## Y2Sc2InN5 (C2/m)
r²SCAN results
enthalpy of formation: -1.64 eV atom⁻¹

## InB3N2As2 (P-6m2)
vdW-DF3-opt1 results
electronic DOS in a window of about ±0.2 eV centered on the Fermi energy: 0.394 states/eV per atom

## C28H22O2S4 (P21/c), at 1 GPa
HLE17 results
electron effective mass: 3.12 mₑ

## PbGaF5 (C2/c)
HSE06 results
computed bandgap: 5.90 eV

## Sr2Pt3LiBi4 (P-4m2)
mBEEF results
electronic DOS in a window of about ±0.2 eV centered on the Fermi energy: 0.363 states/eV per atom

## Hg3S2Se (P63mc)
PET-OMat-S (machine-learned potential) results
bulk modulus B: 45 GPa

## Mn4TaNbO9 (P3c1)
PBEsol results
net magnetic moment μ: 1.33 μB/atom

## Co3Al2 (P4/mmm)
r²SCAN results
enthalpy of formation: -0.44 eV atom⁻¹

## LiTiRhSn (F-43m)
r²SCAN results
bulk modulus B: 139 GPa

## Cs2PbF2I4 (I4/mmm)
LDA results
computed bandgap: 0.38 eV

## TaMnCoAl (F-43m), +2.4% biaxial strain in the (110) plane
PBEsol results
energy difference ΔE with respect to the unstrained lattice: 18.57 meV per atom
average in-plane stress (tensile positive): 9.383 GPa

## Zr3O (R-3c), +0.75% uniaxial strain along [11-20]
PBEsol results
electronic DOS in a window of about ±0.2 eV centered on the Fermi energy: 0.445 states/eV per atom
energy difference ΔE with respect to the unstrained lattice: 0.427 meV per atom
uniaxial stress (+ tensile, − compressive): 1.039 GPa

## CdCr2SnO6 (R3)
mTASK results
net magnetic moment μ: 0.60 μB/atom

## MgPd3Cu2 (P-3m1), +4.5% biaxial strain in the (10-10) plane, other dimensions held
PBEsol results
electronic DOS in a window of about ±0.2 eV centered on the Fermi energy: 0.228 states/eV per atom
energy difference ΔE with respect to the unstrained lattice: 52.76 meV per atom
average in-plane stress (tensile positive): 12.30 GPa

## C34H42N6NiS4 (P-1), at 3 GPa
vdW-DF-C09 results
remark: doubtful: the cell isn't fully relaxed
mean atomic volume: 8.1 A^3/atom
expt.: C34H42N6NiS4 (P-1) at ambient pressure: volume 10.96 Å³/atom (296 K, diffraction)

## PbI2, free-standing 2D crystal, +1% biaxial strain in its plane
r²SCAN results
electron effective mass: 0.29 mₑ

## Ir2CoPdSi2 (P3m1)
HSE06 results
remark: doubtful: it includes the strain energy of another functional's geometry
enthalpy of formation: -0.53 eV atom⁻¹

## AuOF (C2/m)
PBEsol results
mean atomic volume: 15.4 A^3/atom

## Y2NbCu6 (P6/mmm)
r2SCAN+D3(BJ)-ATM+SOC results
electronic DOS in a window of about ±0.2 eV centered on the Fermi energy: 0.615 states/eV per atom

## In2B3N4As (Imm2), +4.5% biaxial strain in the (001) plane, other dimensions held
N12 results
remark: doubtful: the k-mesh, or the interpolation on it, may be too coarse
electronic DOS in a window of about ±0.2 eV centered on the Fermi energy: 0.232 states/eV per atom

## θ-Al2O3, +3.6% uniaxial strain along [100]
BEEF-vdW results
electron effective mass: 0.38 mₑ

## Mn3N2 (I4/mmm), +1.5% uniaxial strain along [001]
r²SCAN results
remark: not the ground state
electronic DOS in a window of about ±0.2 eV centered on the Fermi energy: 0.532 states/eV per atom
spin polarisation of the electronic states near the Fermi level: 5.11 %
largest atomic spin magnetic moment: 3.185 Bohr magnetons
expt.: unstrained Mn3N2 (I4/mmm): ordered moment 3.4 μB (for Mn, 11 K, neutron powder diffraction)

## In2AlAs3 (P-3m1)
PBEsol results
bulk modulus B: 77 GPa

## CrF6 (R-3)
HSE06 results
computed bandgap: 3.23 eV